Calculations on Ga3Ir in P4_2/mnm with GW (G₀W₀@HSE06) yield a calculated lowest direct bandgap of 0.31 eV.
Calculations on Pnnm NiSb2(010) on Cmcm Gd3NbO7(100) with r²SCAN+rVV10 yield an interfacial dipole energy of 2.31 eV.
With LDA, we obtain for cubic LiI (remark: without LO-TO splitting) a highest-frequency Γ mode without LO–TO splitting of 169 cm-1. Experiment gives LiI (Fm-3m) a highest zone-centre phonon of 144 cm⁻¹ (film, far-infrared transmission).
Calculations on Ga2CoS4 in I-4 with r2SCAN yield an rms displacement of Co along c at 298 K of 0.098 angstrom, a u_rms of Co perpendicular to c at 298 K of 0.092 angstrom, an rms displacement of Ga along c at 298 K of 0.091 angstrom, a u_rms of Ga perpendicular to c at 298 K of 0.095 angstrom, an rms displacement of S along c at 298 K of 0.095 angstrom and a u_rms of S perpendicular to c at 298 K of 0.094 angstrom.
Calculations on VTiO3 in R-3 with GW (G₀W₀@r²SCAN) yield a calculated E_gap of 0.78 eV.
Calculations on vanadium incorporated on the Ca sublattice in BiCa2SrN in P4/mmm with r²SCAN+rVV10 with HSE06 band edges (remark: further charges may be stable) yield a zero-phonon line for electron capture in charge state +2 of 0.44 eV.
Calculations on FeB-type LaSi with r2SCAN yield a magnetic moment per atom of 0.00 Bohr magnetons per atom.
With r2SCAN, we obtain for the 197Au Mössbauer spectrum of In3AuBa3 in C2/m a gold quadrupole splitting Δ of -2.80 mm/s, a principal EFG component Vzz at the Au site of -25.5 ×10²¹ V/m² and a gold electric field gradient (EFG) asymmetry parameter of 0.46.
With r2SCAN, we obtain for Ir2La2Ca3 in C2/m a lanthanum electric field gradient (EFG) asymmetry parameter of 0.23, a principal EFG component Vzz at the Ir site of -21.6 ×10²¹ V/m² and an iridium electric field gradient (EFG) asymmetry parameter of 0.40.
With r²SCAN + spin-orbit coupling, we obtain for Ti3CrIr2 in P4/mmm a m_orb(Cr) for M ∥ c of 0.002 μB, a m_orb(Ir) for M ∥ c of 0.004 μB, a chromium orbital moment m_orb for S ∥ a of 0.006 μB and an iridium orbital moment m_orb for S ∥ a of 0.001 μB.
With r²SCAN + spin-orbit coupling, we obtain for SnFe8 in I4/mmm a magnetocrystalline anisotropy K of -0.63 MJ/m³ and an anisotropy energy E_ani of -0.057 meV per magnetic atom.
With r²SCAN + spin-orbit coupling, we obtain for Fe2CaSi2B in P4/mmm a m_orb(Fe) for M ∥ c of 0.021 μB, a m_orb(Si) for M ∥ c of -0.003 μB, a m_orb(B) for M ∥ c of -0.003 μB, an iron orbital moment m_orb for S ∥ a of 0.047 μB, a silicon orbital moment m_orb for S ∥ a of -0.001 μB and a boron orbital moment m_orb for S ∥ a of 0.001 μB.
Calculations on Tl on Li's site in Li5TlO4 in P42/nmc (site 8f at 0.12 0.88 0.25, in the growth that favours it most) with r²SCAN with HSE06 band edges (remark: further charges may be stable) yield an energy of formation for net charge +1 with the electron chemical potential at the VBM of -0.69 eV.
Calculations on KCu2(SO4)2(OH)2 in C2/m with r2SCAN yield a magnetic moment per atom of 0.06 Bohr magnetons per atom.
With r2SCAN, we obtain for the 197Au Mössbauer spectrum of Au2RhMg8 in C2/m a gold quadrupole splitting Δ of 1.39 mm/s, a principal EFG component Vzz at the Au site of 12.3 ×10²¹ V/m² and a gold electric field gradient (EFG) asymmetry parameter of 0.64.
Calculations on Ga on the Y site (GaY) in YGG (Ga5Y3O12) (growth conditions giving the lowest defect formation energy) with r²SCAN with HSE06 band edges (remark: further charges may be stable) yield an energy of formation for net charge +1 with the electron chemical potential at the VBM of 0.58 eV.
With r²SCAN+rVV10, we obtain for Mo6SrTe6 in P-6 a principal EFG component Vzz at the Sr site of 0.03 ×10²¹ V/m².
Calculations on the 193Ir Mössbauer spectrum of PdIrZr4 in P4/mcc with r2SCAN yield an iridium quadrupole splitting Δ of -3.34 mm/s, a principal EFG component Vzz at the Ir site of -21.7 ×10²¹ V/m² and an iridium electric field gradient (EFG) asymmetry parameter of 0.00.
With r²SCAN with HSE06 band edges, we obtain for Mg incorporated on the Y sublattice (MgY) in fergusonite NbYO4 in C2/c a transition level ε(2+/3+) measured from the VBM of 0.01 eV and a transition level ε(2+/3+) measured down from the CBM of 5.23 eV.
With r²SCAN+rVV10, we obtain for hcp Tb in P6_3/mmc (remark: 4f moments left out) a Tb spin moment of 0.21 μB. In experiments on it, the ordered moment is 9.5 μB (hcp, for Tb, neutron diffraction).
With r2SCAN, we obtain for CrV in Imma a universal anisotropy index (5G_V/GR + KV/KR − 6) of 1.1.
With r²SCAN with HSE06 band edges, we obtain for C incorporated on the O sublattice (CO) in β-TaLi3O4 (Wyckoff site 8f, x = 0.17, y = 0.38, z = 0.86) a PL FWHM (300 K, hole capture, initial charge -2) of 0.72 eV.
With r²SCAN + spin-orbit coupling, we obtain for Ni6RhPd in P4/mmm a m_orb(Rh) for M ∥ c of 0.073 μB, a m_orb(Pd) for M ∥ c of 0.031 μB, a rhodium orbital moment m_orb for S ∥ a of 0.070 μB and a palladium orbital moment m_orb for S ∥ a of 0.025 μB.
Calculations on the 193Ir Mössbauer spectrum of Fe2Ir in Cmcm with r2SCAN yield an iridium quadrupole splitting Δ of 0.25 mm/s, a principal EFG component Vzz at the Ir site of 1.58 ×10²¹ V/m² and an iridium electric field gradient (EFG) asymmetry parameter of 0.45.
Calculations on Bi4AuPd in I4/mcm with r²SCAN+rVV10 yield a principal EFG component Vzz at the Au site of -2.76 ×10²¹ V/m² and a gold electric field gradient (EFG) asymmetry parameter of 0.00.
With r²SCAN + spin-orbit coupling, we obtain for FeNa2TeO6 in R3 a magnetocrystalline anisotropy K of 1.13 MJ/m³, an anisotropy energy E_ani of 0.86 meV per magnetic atom, an anisotropy field of 7.4 T, a κ (magnetic hardness) of 3.13 and a theoretical maximum energy product of 29 kJ/m³.
With r2SCAN, we obtain for MnVTi in Imma an average on-site plus induced spin moment μs per V of 0.76 μB and an average on-site plus induced spin moment μs per Mn of 2.27 μB.
With r2SCAN, we obtain for the 197Au Mössbauer spectrum of AlAuSm in Pnma a gold quadrupole splitting Δ of 1.11 mm/s, a principal EFG component Vzz at the Au site of 9.25 ×10²¹ V/m² and a gold electric field gradient (EFG) asymmetry parameter of 0.91.
Calculations on Mn incorporated on the Ge sublattice (MnGe) in monoclinic CaGe2O5 (crystallographic site 4e, x/a = 0, y/b = 0.69, z/c = 0.25) with r²SCAN with HSE06 band edges yield a PL FWHM (300 K, hole capture, initial charge 0) of 0.72 eV.
Calculations on the 197Au Mössbauer spectrum of AuBS2 in C2/c with r²SCAN+rVV10 yield a gold quadrupole splitting Δ of -4.64 mm/s, a principal EFG component Vzz at the Au site of -43.7 ×10²¹ V/m² and a gold electric field gradient (EFG) asymmetry parameter of 0.07.
With r2SCAN, we obtain for Ni incorporated on the Si site (NiSi) in silicon-nitrogen glass (42.9 at.% Si and 57.1 at.% N) (EF = E_VBM, μ_Ni = E(fcc Ni), μ_Si = E(elemental Si), energies per atom, average over sites) (remark: the same calculation in HSE06 failed its lab check in oxides; a learned potential made the glass) a formation energy in charge state 0 of 5.50 eV, a formation energy in charge state -1 of 5.80 eV, a formation energy in charge state -2 of 7.19 eV and a formation energy in charge state -3 of 10.13 eV.
Calculations on ordered MgSnAs1.5P0.5 in C2 with r²SCAN+rVV10 yield a Mg rms displacement from equilibrium along a, ⟨u_a²⟩^(1/2), at 298 K of 0.122 angstrom, a u_rms(Mg) along b at 298 K of 0.118 angstrom, an rms displacement of Mg along c at 298 K of 0.118 angstrom, a Sn rms displacement from equilibrium along a, ⟨u_a²⟩^(1/2), at 298 K of 0.099 angstrom, a u_rms(Sn) along b at 298 K of 0.104 angstrom and an rms displacement of Sn along c at 298 K of 0.105 angstrom.